Simulation summary

With SevenNet-l3i5 (machine-learned potential), we obtain for orthorhombic perovskite BaTiO3 (under biaxial strain of +2.4% in the (100) plane, other dimensions fixed) (remark: without LO-TO splitting) a highest phonon wavenumber at q = 0 (without LO–TO splitting) of 589 cm-1. Measurements on unstrained BaTiO3 (Amm2) find a highest zone-centre phonon of 532 cm⁻¹ (Raman scattering). With PBEsol, we obtain for a sheet of PbBi2Te4 (remark: without LO-TO splitting) a highest phonon wavenumber at q = 0 (without LO–TO splitting) of 144 cm-1. Calculations on intermetallic Ta4Co6AgCu [Cm, no. 8] with PET-OMat-S (machine-learned potential) (remark: without LO-TO splitting) yield a highest phonon wavenumber at q = 0 (without LO–TO splitting) of 376 cm-1. With PBE, we obtain for In2AsSb [P3m1] (remark: without LO-TO splitting) a highest phonon wavenumber at q = 0 (without LO–TO splitting) of 192 cm-1. With LDA, we obtain for α-PbO [P4/nmm, no. 129] (remark: without LO-TO splitting) a highest phonon wavenumber at q = 0 (without LO–TO splitting) of 422 cm-1. With PW91, we obtain for intermetallic RhNiAl2 [P4/mmm, no. 123] (remark: without LO-TO splitting) a highest phonon wavenumber at q = 0 (without LO–TO splitting) of 392 cm-1. Calculations on TiO2 (titanium oxide) [P42/nmc, no. 137] (same cell size and shape as HfO2) with PBEsol (remark: without LO-TO splitting) yield a highest phonon wavenumber at q = 0 (without LO–TO splitting) of 577 cm-1. In the lab, unstrained TiO2 (rutile, P42/mnm) shows a highest zone-centre phonon of 826 cm⁻¹ (B2g, highest Raman-active mode). Calculations on ordered VSi0.75Ge0.25 [Pmmm, no. 47] with PET-OMAD-S (machine-learned potential) (remark: without LO-TO splitting) yield a highest phonon wavenumber at q = 0 (without LO–TO splitting) of 415 cm-1. With PBE, we obtain for Al4NPAs2 [Cm, no. 8] (remark: without LO-TO splitting) a highest phonon wavenumber at q = 0 (without LO–TO splitting) of 615 cm-1. With EAM (force field), we obtain for intermetallic Fe4Co3Pd [Cmmm, no. 65] (remark: without LO-TO splitting) a highest phonon wavenumber at q = 0 (without LO–TO splitting) of 295 cm-1. Calculations on ScIn2GaN4 [P3m1] with PBEsol (remark: without LO-TO splitting) yield a highest phonon wavenumber at q = 0 (without LO–TO splitting) of 651 cm-1. With PBE, we obtain for Ag3Bi2SbS6 [P-3m1, no. 164] (remark: without LO-TO splitting) a highest phonon wavenumber at q = 0 (without LO–TO splitting) of 240 cm-1. With EAM (force field), we obtain for intermetallic TaWCo3Cu [R3m, no. 160] (remark: without LO-TO splitting) a highest phonon wavenumber at q = 0 (without LO–TO splitting) of 420 cm-1. Calculations on ordered W0.5Mo0.5O3 [P4/mmm, no. 123] with PET-OMat-S (machine-learned potential) (remark: without LO-TO splitting) yield a highest phonon wavenumber at q = 0 (without LO–TO splitting) of 910 cm-1. Calculations on SnGe2S3 [I4/mmm, no. 139] (same cell size and shape as SnGe2Se3) with SevenNet-0 (machine-learned potential) (remark: without LO-TO splitting) yield a highest phonon wavenumber at q = 0 (without LO–TO splitting) of 215 cm-1. Calculations on K2NaAlF6 (potassium sodium aluminum fluoride) [Fm-3m, no. 225] (-1.5% equibiaxial strain in (111)) with PBEsol (remark: without LO-TO splitting) yield a highest phonon wavenumber at q = 0 (without LO–TO splitting) of 586 cm-1. In the lab, unstrained K2NaAlF6 (Fm-3m) shows a highest zone-centre phonon of 590 cm⁻¹ (infrared band). Calculations on AgCo2Sn [Pmm2] with MACE-MPA-0 (machine-learned potential) (remark: without LO-TO splitting) yield a highest phonon wavenumber at q = 0 (without LO–TO splitting) of 215 cm-1. With PET-OMAD-S (machine-learned potential), we obtain for Y2ScAlN4 [P2/m] (remark: without LO-TO splitting) a highest phonon wavenumber at q = 0 (without LO–TO splitting) of 646 cm-1. With PBEsol, we obtain for Ga4Sn3Pb [I-42m] (remark: without LO-TO splitting) a highest phonon wavenumber at q = 0 (without LO–TO splitting) of 168 cm-1. Calculations on PbZn5Se3Te3 [P3m1] with PBEsol (remark: without LO-TO splitting) yield a highest phonon wavenumber at q = 0 (without LO–TO splitting) of 221 cm-1. With PET-MAD-S 1.6 (machine-learned potential), we obtain for In3AsSb2 [I-4m2] (remark: without LO-TO splitting) a highest phonon wavenumber at q = 0 (without LO–TO splitting) of 196 cm-1. Calculations on TiSi (titanium silicide) [Cmmm, no. 65] with PET-OMat-S (machine-learned potential) (remark: without LO-TO splitting) yield a highest phonon wavenumber at q = 0 (without LO–TO splitting) of 368 cm-1. With PBEsol, we obtain for ordered Cd0.25Hg0.75Se [P-43m, no. 215] (under biaxial strain of -1.5% in the (001) plane, other dimensions fixed) (remark: without LO-TO splitting) a highest phonon wavenumber at q = 0 (without LO–TO splitting) of 189 cm-1. Calculations on KAlHf2O6 (potassium aluminum hafnium oxide) [P4/mmm, no. 123] with SevenNet-0 (machine-learned potential) (remark: without LO-TO splitting) yield a highest phonon wavenumber at q = 0 (without LO–TO splitting) of 803 cm-1. Calculations on ordered In0.5Ga0.5N [P3m1, no. 156] with GFN1-xTB (tight binding) (remark: without LO-TO splitting) yield a highest phonon wavenumber at q = 0 (without LO–TO splitting) of 466 cm-1. With PET-OMat-S+D3(BJ) (machine-learned potential), we obtain for zinc-blende InP [F-43m] (+1.6% uniaxial strain along [001]) (remark: without LO-TO splitting) a highest phonon wavenumber at q = 0 (without LO–TO splitting) of 296 cm-1. Experimentally, InP (F-43m) has a highest zone-centre phonon of 304 cm⁻¹ (at room temperature, by Raman scattering, on a single crystal). Calculations on CaC2-I with PBE (remark: without LO-TO splitting) yield a highest phonon wavenumber at q = 0 (without LO–TO splitting) of 1861 cm-1. Experiment gives it a highest zone-centre phonon of 1858 cm⁻¹ (Raman). Calculations on Ga2S3 (gallium sulfide) [R-3c, no. 167] with PBE (remark: without LO-TO splitting) yield a highest phonon wavenumber at q = 0 (without LO–TO splitting) of 345 cm-1. Experimentally, Ga2S3 (Cc) has a highest zone-centre phonon of 407 cm⁻¹ (powder, Raman scattering). With SevenNet-0 (machine-learned potential), we obtain for Zr3NbO8 (zirconium niobium oxide) [Pmm2, no. 25] (remark: without LO-TO splitting) a highest phonon wavenumber at q = 0 (without LO–TO splitting) of 596 cm-1. Calculations on marcasite-type RuSb2 with r2SCAN (remark: without LO-TO splitting) yield a highest phonon wavenumber at q = 0 (without LO–TO splitting) of 244 cm-1. With PBE, we obtain for SnGe [P63mc] (-0.8% uniaxial strain along [11-20]) (remark: without LO-TO splitting) a highest phonon wavenumber at q = 0 (without LO–TO splitting) of 224 cm-1. With PBE, we obtain for BaSnS2 (barium tin sulfide) [R-3m, no. 166] (remark: without LO-TO splitting) a highest phonon wavenumber at q = 0 (without LO–TO splitting) of 226 cm-1.